First-principles data

| Formula | Symmetry | Case | observed | Functional | Result |
|---|---|---|---|---|---|
| AgMg₂InS₄ | Pmn2₁ | - | - | r2SCAN+rVV10 | rigidity modulus 17 GPa; E 46 GPa |
| LaCuAl₃ | I4mm | - | - | r2SCAN | rigidity modulus 58 GPa; E 142 GPa |
| HfNbN | P4/nmm | wavelength: 555, thickness: 200 | - | PBEsol | color coordinate b* 18; chroma 18; solar absorption efficiency of a flat surface 38 %; visible light transmittance of a film 200 nm thick 0.00 %; width of the hyperbolic energy window 0.00 eV; ΔR between polarizations at 555 nm 1 points |
| LaZrIr | Cmcm | - | - | r2SCAN | ΔH_f -0.66 eV atom⁻¹ |
| Al₂Si₂O₇ | P2₁/c | temperature: 300, grain: 20, mass of: Al, mass: 69.7 | - | Boltzmann equation in r2SCAN, with Al's mass set to 69.7 | coherence fraction κ_C/(κ_P + κ_C) at 300 K from r2SCAN BTE calculations with one element's mass modified 2.24 %; relative weight of four-phonon processes in the scattering of heat-conducting phonons at 300 K after changing the mass of one atomic species (r2SCAN Boltzmann transport) 5.9 %; κ-weighted median phonon MFP at 300 K with mass substitution on one element (Boltzmann transport, r2SCAN meta-GGA) 113.4 nm; r2SCAN phonon thermal conductivity in the a direction at 300 K from Boltzmann transport theory with one element's mass artificially altered 16.68 W/m-K; b-direction κ_ph at 300 K from the Peierls–Boltzmann equation at the r²SCAN level, with one element assigned a different atomic mass 15.87 W/m-K; c-axis lattice thermal conductivity at 300 K from the Boltzmann transport equation in r2SCAN with the atomic mass of one element altered 15.37 W/m-K |
| (210)-oriented V-phase Sc₂AlSi₂ surface | - | - | - | r2SCAN+rVV10 | γ_surf 1.60 J/m2 |
| Mg₄TiN₄ | P1̄ | - | - | r2SCAN | lattice thermal conductivity κ_a at 300 K from r2SCAN BTE calculations 12.60 W/m-K; lattice thermal cond. κ_latt ∥ b (T = 300 K, r2SCAN, Boltzmann eq.) 12.89 W/m-K; κ_L,c(300 K) from DFT (r2SCAN) + phonon BTE 12.47 W/m-K; mean free path above which phonons carry half of the heat at 300 K (Boltzmann transport, r²SCAN) 48.4 nm; Tr(κ_L)/3 of the isotopically pure material at 300 K (BTE, r2SCAN functional) 13.24 W/m-K; τ_4ph⁻¹/τ_tot⁻¹ for heat-carrying modes (r2SCAN-BTE, T = 300 K) 4.1 % |
| Sr3Ge2P4 | P21/c | temperature: 300 | - | PBEsol | c-axis lattice thermal conductivity at 300 K (BTE, PBEsol) 4.33 W/m-K |
| Ga₂SiTe | I4̄2d | - | - | r2SCAN+rVV10 | lattice thermal conductivity along the most conductive direction at 300 K (BTE, r2SCAN) 12.77 W/m-K |
| TaVO₅ | Pnma | - | - | r2SCAN | rigidity modulus 48 GPa; E 127 GPa |
| TbOsGa₃ | Pm3̄m | - | volume 17.54 Å³/atom (diffraction) | r2SCAN | volume 17.4 Å³ per atom |
| Li₃Sc₅Te₈ | R3̄m | - | - | r2SCAN+rVV10 | magnetic moment 0.00 μB per atom |
| Cu₂MnAlSe₄ | I4̄ | - | - | HSE06 | calculated VBM–CBM gap 0.00 eV |
| Ra3Cr2Se6 | R-3c | - | - | r2SCAN | bulk modulus K 47 GPa |
| Tl₃BS₃ | P2₁/m | - | - | r2SCAN | bulk modulus K 17 GPa |
| (041)-oriented SrAg₄Si₂ surface | Cmmm | - | - | r2SCAN | workfunction 3.67 eV |